{"compound": "fcc aluminum(001) surface", "system": "d_slab = 4.0 Å", "method": "WC", "density of states N(E) averaged over approximately EF ± 0.2 eV [states/eV per atom]": 0.535}
{"compound": "GeSb₂SeTe₃", "system": "two-dimensional crystal", "method": "WC", "remark": "doubtful", "electron affinity χ [eV]": 4.69}
{"compound": "triclinic SiGe₃N₄O₂", "space_group": "P1", "method": "SevenNet-l3i5 (machine-learned potential)", "atomic volume [Å³ per atom]": 13.6}
{"compound": "orthorhombic W-Mo compound WMo₂(010) surface", "space_group": "Fmmm", "system": "d_slab = 4.4 Å", "method": "EAM (force field)", "specific surface energy [J/m2]": 2.30}
{"compound": "ZnO", "space_group": "F-43m", "method": "PBE", "atomic volume [Å³ per atom]": 12.4, "experiment": "ZnO (P63mc): volume 11.90 Å³/atom (293 K, diffraction)"}
{"compound": "rhombohedral Mo-Ru-Co compound Mo₃Ru₃Co(112̄0) surface", "space_group": "R3m", "system": "d_slab = 6.7 Å", "method": "PBEsol", "vacuum work function [eV]": 4.26}
{"compound": "tetragonal Ru-Al compound RuAl₂", "space_group": "I4/mmm", "system": "ε_biaxial = -0.5%, strain plane (001)", "method": "PBEsol", "a [Å]": 3.111, "c lattice constant [Å]": 8.462}
{"compound": "orthorhombic ScHO₂", "space_group": "Cmc2₁", "system": "two-dimensional crystal, 1L", "method": "GLLB-SC", "computed bandgap [eV]": 7.76}
{"compound": "β-Sn3N4", "space_group": "P63/m", "system": "(0001) surface, 6.9 Å film", "method": "LAK", "computed bandgap [eV]": 0.59, "experiment": "bulk Sn3N4 (γ, spinel, Fd-3m): band gap 1.6 eV (direct, approximate)"}
{"compound": "FeB-type titanium monosilicide(001) surface", "space_group": "Pnma", "system": "d_slab = 5.0 Å", "method": "PBEsol", "vacuum work function [eV]": 4.36}
{"compound": "monoclinic In₂GaSb₂As", "space_group": "Cm", "method": "PBE", "minimum nearest-neighbour distance [Å]": 2.495}
{"compound": "trigonal Se", "space_group": "P3121", "system": "neutral H interstitial, under +3% of biaxial strain in the (0001) plane, 27-atom cell, from the pure elements", "method": "rVV10", "formation energy [eV]": 0.87}
{"compound": "α-cristobalite silica(001) surface", "space_group": "P4₁2₁2", "system": "d_slab = 10.6 Å", "method": "PBEsol", "specific surface energy [J/m2]": 2.05, "experiment": "SiO2 (amorphous): mean surface energy 0.26 J/m² (siloxane (Si-O-Si) surface)"}
{"compound": "rhombohedral indium aluminum oxide (InAlO₃)", "space_group": "R3c", "system": "(112̄0)-oriented surface, d_slab = 10.4 Å", "method": "PBE", "electron affinity χ [eV]": 4.84}
{"compound": "hexagonal Hf-Zr compound HfZr₃", "space_group": "P6₃/mmc", "system": "scandium-on-hafnium substitution, site fraction 1/6", "method": "PBEsol", "density of states N(E) averaged over approximately EF ± 0.4 eV [states/eV per atom]": 0.993}
{"compound": "PbFCl-type PbFI", "system": "two-dimensional crystal, 2 monolayers", "method": "LDA", "computed bandgap [eV]": 1.90}